DFT results

* CuMn2SnO6 (R3): r2SCAN (remark: without LO-TO splitting) highest optical phonon frequency at Γ 590 cm^-1
* Pt5Cu (Cmmm): r2SCAN (remark: without LO-TO splitting) highest optical phonon frequency at Γ 197 cm^-1
* B19 WIr, -1.5% (010) biaxial strain: SevenNet-0 (machine-learned potential) (remark: without LO-TO splitting) highest optical phonon frequency at Γ 165 cm^-1
* AgHI2 (I4/mcm), on the lattice of KHI2: r2SCAN (remark: without LO-TO splitting) highest optical phonon frequency at Γ 664 cm^-1
* BaSrAsI (R3m), -0.8% (11-20) biaxial strain: r2SCAN (remark: without LO-TO splitting) highest optical phonon frequency at Γ 149 cm^-1
* GeAs2Te4 (R-3m): optB88-vdW (remark: without LO-TO splitting) highest optical phonon frequency at Γ 186 cm^-1
* TaNiGa (F-43m), +1% (001) biaxial strain: r2SCAN (remark: without LO-TO splitting) highest optical phonon frequency at Γ 269 cm^-1
* TaAg2Cu3 (P4mm): r2SCAN (remark: without LO-TO splitting) highest optical phonon frequency at Γ 220 cm^-1
* ZrGeSb (P4/nmm), +2% [001] uniaxial strain: SevenNet-l3i5 (machine-learned potential) (remark: without LO-TO splitting) highest optical phonon frequency at Γ 168 cm^-1
* LaFeIrSi2 (I-4m2): PBEsol (remark: without LO-TO splitting) highest optical phonon frequency at Γ 418 cm^-1
* La2PtSn3 (Imm2): r2SCAN (remark: without LO-TO splitting) highest optical phonon frequency at Γ 215 cm^-1
* TeCl3 (Cm): HSE06+D3 (remark: without LO-TO splitting) highest optical phonon frequency at Γ 341 cm^-1
* AgGaTe2O8 (C2/m): PBEsol (remark: without LO-TO splitting) highest optical phonon frequency at Γ 801 cm^-1
* CeSnO4 (P4/mmm), -4.5% (001) biaxial strain: rev-vdW-DF2 (remark: without LO-TO splitting) highest optical phonon frequency at Γ 592 cm^-1
* La2ScGa2 (Immm): PBEsol (remark: without LO-TO splitting) highest optical phonon frequency at Γ 187 cm^-1
* IrAlO4 (Cmmm): SevenNet-l3i5 (machine-learned potential) (remark: without LO-TO splitting) highest optical phonon frequency at Γ 779 cm^-1
* ZrMoGe2Sb2 (P4mm): PBEsol (remark: without LO-TO splitting) highest optical phonon frequency at Γ 249 cm^-1
* Hf5Mo (Cmmm): PET-MAD-S 1.6 (machine-learned potential) (remark: without LO-TO splitting) highest optical phonon frequency at Γ 191 cm^-1
* Na2BaO2 (P-3m1): BEEF-vdW (remark: without LO-TO splitting) highest optical phonon frequency at Γ 373 cm^-1
* VAl5 (P6322): r2SCAN (remark: without LO-TO splitting) highest optical phonon frequency at Γ 425 cm^-1
* Cs2RbAsF6 (Fm-3m), +0.8% [110] uniaxial strain: PBEsol (remark: without LO-TO splitting) highest optical phonon frequency at Γ 473 cm^-1
* Co2NiAl (P4/mmm), -3% uniaxial strain along [110], other dimensions held: PET-OMat-S (machine-learned potential) (remark: without LO-TO splitting) highest optical phonon frequency at Γ 381 cm^-1
* V3Cu (Cmmm), at a pressure of 20 GPa: LDA (remark: without LO-TO splitting) highest optical phonon frequency at Γ 320 cm^-1
* La2Pd2GeAs (P-6m2), at a pressure of 2 GPa: HSE06 (remark: without LO-TO splitting) highest optical phonon frequency at Γ 213 cm^-1
* Ru2AlSi2 (P-3m1): r2SCAN (remark: without LO-TO splitting) highest optical phonon frequency at Γ 386 cm^-1
* Sr2Ca2Zn2P2BiSb (Cm): PBEsol (remark: without LO-TO splitting) highest optical phonon frequency at Γ 278 cm^-1
* Ta2Mo3 (I4/mmm): r2SCAN (remark: without LO-TO splitting) highest optical phonon frequency at Γ 267 cm^-1
* CsCa2InCl6 (R3): PBEsol (remark: without LO-TO splitting) highest optical phonon frequency at Γ 260 cm^-1
* Ag3AlGa2O6 (C2/m), -1% uniaxial strain along [001]: r2SCAN (remark: without LO-TO splitting) highest optical phonon frequency at Γ 688 cm^-1
* w-BN (P63mc), -4.5% uniaxial strain along [11-20]: PBEsol (remark: without LO-TO splitting) highest optical phonon frequency at Γ 1156 cm^-1; vs experiment: unstrained BN (hexagonal, AA' stacking, P63/mmc): highest zone-centre phonon = 1366 cm⁻¹ (Raman spectroscopy)
* cesium magnesium tribromide (P6_3/mmc), at the lattice parameters of CsMgI3: HSE06 (remark: without LO-TO splitting) highest optical phonon frequency at Γ 273 cm^-1
* Pt3CuAl2 (P3m1): PBEsol (remark: without LO-TO splitting) highest optical phonon frequency at Γ 393 cm^-1